DFT results

PBEsol run on NaCl-type ScS, under uniaxial strain of -1.5% in the [001] direction finished: volume = 16.8 Å^3/atom; vs expt.: unstrained ScS (Fm-3m): volume 17.23 Å³/atom (diffraction)
PET-MAD-S 1.6 (machine-learned potential) run on BaSr2Pb3Se6 (#12) finished: elastic-constant Debye temperature TD = 219.2 K
r²SCAN+D3(BJ) run on Ti3InO (#65) finished: DOS within ~0.2 eV of EF = 0.661 states/eV per atom
PET-MAD-S 1.6 (machine-learned potential) run on Cd2Zn3Se2Te3 (#160) finished: incompressibility = 46 GPa
HSE06 run on SrZnInGe2 (Imm2) finished: lowest zone-center optical phonon frequency (negative if imaginary) = 60.19 cm⁻¹
r2SCAN run on Zn2SeTe (#166), cell parameters taken from Sn2SeTe finished: average nearest-neighbour interatomic distance = 2.796 Å, average distance from the Zn site to its 6 nearest neighbors = 3.139 Å
r2SCAN run on CdZnSnO4 (#74) finished: computed lowest direct band-gap energy E_dir = 1.117 eV
vdW-DF3-opt2 run on Pd2Ga2Ge (#164) finished: enthalpy of formation = -0.37 eV per atom
TASK run on CsRbSrS2O8 (#160) finished: CBM effective mass = 0.51 m₀
PBEsol run on CsYHgF6 (#149), +2% strain along the [0001] axis, no transverse cell relaxation finished: static relative permittivity = 7.5
LDA run on Al2In2BiAsSb2 (#42) finished: computed lowest direct band-gap energy E_dir = 0.164 eV
r²SCAN+SOC run on LaRhPt (#74) finished: DOS within ~0.2 eV of EF = 0.616 states/eV per atom